First-principles data

UAs2 (P4/nmm) by GGA-PBEsol → cell volume per atom 20.2 Å^3/atom; vs lab value: volume = 21.15 Å³/atom (diffraction)
LaYSi$_{2}$ (Amm2, orthorhombic) by r²SCAN → cell volume per atom 23.9 Å^3/atom
CoAg$_{3}$Ti$_{3}$Al (C222, orthorhombic) by GGA-PBEsol → cell volume per atom 15.4 Å^3/atom
Zr$_{2}$Hf$_{4}$SeS (Amm2, orthorhombic) by r²SCAN → cell volume per atom 19.6 Å^3/atom
Fe$_{5}$AlSi$_{4}$ (P4/mmm, tetragonal) by r²SCAN → cell volume per atom 10.4 Å^3/atom
Zn$_{4}$Cu$_{3}$Ag (R$\bar{3}$m, rhombohedral) by GGA-PBEsol → cell volume per atom 13.1 Å^3/atom
Ti$_{6}$MoFe (Fmmm, orthorhombic) by EAM (force field) → cell volume per atom 16.5 Å^3/atom
Cd$_{3}$Zn$_{2}$SeTe$_{4}$ (R3m, rhombohedral) by HSE06 → cell volume per atom 31.5 Å^3/atom
CdHgSSe (Pmn2$_{1}$, orthorhombic) by Stillinger-Weber (force field) → cell volume per atom 26.4 Å^3/atom
HfTi2Si3 (C2) by GGA-PBEsol → cell volume per atom 15.3 Å^3/atom
K4InBr2Cl3 (C2/m) by HSE06 → cell volume per atom 34.3 Å^3/atom
ScPS$_{4}$ (P$\bar{1}$, triclinic) by r2SCAN+D3(BJ) → cell volume per atom 21.7 Å^3/atom
Sc$_{3}$Zr (Pmmn, orthorhombic) by GGA-PBEsol → cell volume per atom 23.1 Å^3/atom
Ga$_{4}$PBi$_{2}$Sb (P$\bar{4}$2m, tetragonal) by PET-OMat-S (machine-learned potential) → cell volume per atom 29.2 Å^3/atom
1T-TiTe2 (P-3m1) by LDA → cell volume per atom 25.4 Å^3/atom; vs lab value: volume = 26.76 Å³/atom (diffraction)
SnGe$_{4}$Si (Cm, monoclinic) by GGA-PBEsol → cell volume per atom 24.2 Å^3/atom
YPdAs$_{2}$ (P4/nmm, tetragonal) by MACE-MPA-0 (machine-learned potential) → cell volume per atom 19.8 Å^3/atom
H$_{3}$GaNF$_{3}$ (Aem2, orthorhombic) by PBEsol+D3(BJ) → cell volume per atom 8.7 Å^3/atom; vs lab value: volume = 9.14 Å³/atom (diffraction)
SrGeV$_{2}$O$_{8}$ (C2/m, monoclinic) by HSE06 → cell volume per atom 14.0 Å^3/atom
ZrNiAl (P-62m) by r²SCAN → cell volume per atom 15.8 Å^3/atom
BaAg$_{2}$BiAs (P4/nmm, tetragonal) by GGA-PBEsol → cell volume per atom 25.3 Å^3/atom
Cr3Si-type V$_{3}$As by GGA-PBEsol → cell volume per atom 12.9 Å^3/atom
LaTaN$_{2}$O (Pmc2$_{1}$, orthorhombic) by HSE06 → cell volume per atom 13.2 Å^3/atom
CdSnHg2Se4 (Pmn21) by HSE06 → cell volume per atom 31.3 Å^3/atom